Computed values

compound; symmetry; case; experiment; theory; remark; result
MoN₃TaW; R3; -; -; PET-MAD-S 1.6 (machine-learned potential); -; E_form -0.65 eV/atom
BaCaCu₄O₄; I-4m2; -; -; MACE-MPA-0+D3(BJ) (machine-learned potential); -; mean atomic volume 14.9 Å3/atom
SrFe2OS2; Pmmn; -; ordered moment = 3.31 μB (for Fe, 10 K, neutron powder diffraction); SCAN; -; highest spin magnetic moment among all atomic sites 3.461 μ_B
Sn2GeSiO8; Pmmm; -; -; HSE06@PBE; -; calculated electronic band gap 2.71 eV
wurtzite aluminum antimonide; -; -; AlSb (zincblende, F-43m): smallest direct gap = 2.3 eV (295 K, critical point E0, electroreflectance); HSE06@PBE; -; calculated smallest direct gap 1.497 eV
PbSrHfSnO6; Pmmm; at 3 GPa; -; vdW-DF-cx; doubtful; hole effective mass m_h* harmonically averaged over directions 1.562 m0
Co₃Pd; Imm2; ferromagnetic configuration; -; DFT-PBE; -; "unit-cell edge length a 2.611 Å; b-axis length 8.324 Å; lattice parameter c 4.464 Å; ρ_calc 9.694 g/cm^3; mean NN distance 2.519 Å"
Al₂As₃Ga; P3m1; (0001) plane strained biaxially by +2.4%, remaining dimensions unchanged; -; GFN1-xTB (tight binding); -; "strain energy 11.16 meV/atom; mean in-plane stress σ_∥ (positive = tensile) 3.078 GPa"
carbon; Fd-3m; -; highest zone-centre phonon = 1332 cm⁻¹ (diamond, single crystal, T2g, Raman); r2SCAN+D3(BJ); without LO-TO splitting; highest phonon wavenumber at q = 0 (without LO–TO splitting) 1331 cm^-1
ClCs₂I₅Sn; I4mm; -; -; r2SCAN+D3(BJ); doubtful; hole effective mass m_h* harmonically averaged over directions 0.980 m0
cubic cadmium selenide; F-43m; -; CdSe (P63mc): volume = 28.05 Å³/atom (diffraction); MACE-MPA-0 (machine-learned potential); -; mean atomic volume 30.3 Å3/atom
sodium selenide; P6₃/mmc; -; Na2Se (Fm-3m): volume = 26.31 Å³/atom (diffraction); PBE+D4; -; mean atomic volume 22.7 Å3/atom
Cu₃O₄; Fd-3m; -; -; DFT (LDA); -; magnetic moment 0.13 μB per atom
MgCl2; -; sheet; -; DFT-PBEsol; -; mean in-plane stiffness (2D Young's modulus) 38.29 N/m
C₆Si₅Ta; P3m1; +1% isotropic strain within the (0001) plane; -; DFT-PBE; -; "mean density of states in a window of roughly ±0.4 eV centred on E_F 0.176 states/eV per atom; strain energy 3.137 meV/atom; mean in-plane stress σ_∥ (positive = tensile) 5.011 GPa"
beta-gallium(II) sulfide; P6₃/mmc; -; bulk modulus = 37 GPa; PBE+D3(BJ); -; incompressibility 34 GPa
VTa5C6; P-3m1; on the lattice of ZrTa5C6; -; revTPSS; -; mean density of states in a window of roughly ±0.4 eV centred on E_F 0.385 states/eV per atom
Cl₆CsKTe; F-43m; +1.5% isotropic strain within the (111) plane; -; DFT-PBE; doubtful; conduction-band effective mass 0.70 m0
GePd₄Si; P-6m2; -; -; DFT-PBE; -; mean atomic volume 14.9 Å3/atom
C₂In₂La₃Zr₃; P-4m2; fixed Sr₃Zr₃In₂C₂ cell; -; DFT-PBEsol; -; mean density of states in a window of roughly ±0.2 eV centred on E_F 0.552 states/eV per atom
BaCaCd₂O₄; P4/mmm; -; -; SevenNet-0 (machine-learned potential); -; E_form -1.75 eV/atom
AlInN₄Sc₂; P2/m; -1.5% isotropic strain within the (001) plane; -; DFT (LDA); -; mean atomic volume 10.4 Å3/atom
AsO₆Pb₂Ta; Pmm2; -; -; DFT-PBEsol; -; E_form -1.75 eV/atom
Bi₃In₅; I4/mcm; -3% axial strain in the [110] direction; -; PET-OMAD-S (machine-learned potential); -; mean atomic volume 27.9 Å3/atom
Pt2CuAl; P4/mmm; +3% uniaxial strain along [110]; -; EAM (force field); doubtful: it relaxed to a cell whose proportions differ from the given one's by over 8%; "strain energy 6.409 meV/atom; uniaxial stress (tension positive) 4.724 GPa"
Mg3S2Se; P31m; -; -; DFT-PBEsol; -; "ρ_calc 2.527 g/cm^3; mean NN distance 2.462 Å; unit-cell edge length a 7.082 Å; lattice parameter c 6.537 Å; average Mg-site bond length (4 nearest neighbors) 2.488 Å"
InN₄Sc₂Y; P4mm; under 7.5 GPa pressure; -; mBJ; -; hole effective mass m_h* harmonically averaged over directions 0.471 m0
CdHgSSe; P3m1; -3% isotropic strain within the (0001) plane; -; PET-OMAD-S (machine-learned potential); -; "strain energy 13.18 meV/atom; mean in-plane stress σ_∥ (positive = tensile) -2.641 GPa"
Mo₆NbW; Pmmm; +3.6% axial strain in the [100] direction; -; MACE-MPA-0 (machine-learned potential); -; mean atomic volume 16.3 Å3/atom
CaNbO₃; Pm-3m; fixed CaTiO₃ cell; -; WC; -; calculated electronic band gap 0.00 eV
CdMgO₆Sn₂; R3; -; -; HSE06@PBE; -; calculated smallest direct gap 3.201 eV
SrAl2TiO6; P4/mmm; -; -; revPBE; -; calculated smallest direct gap 0.896 eV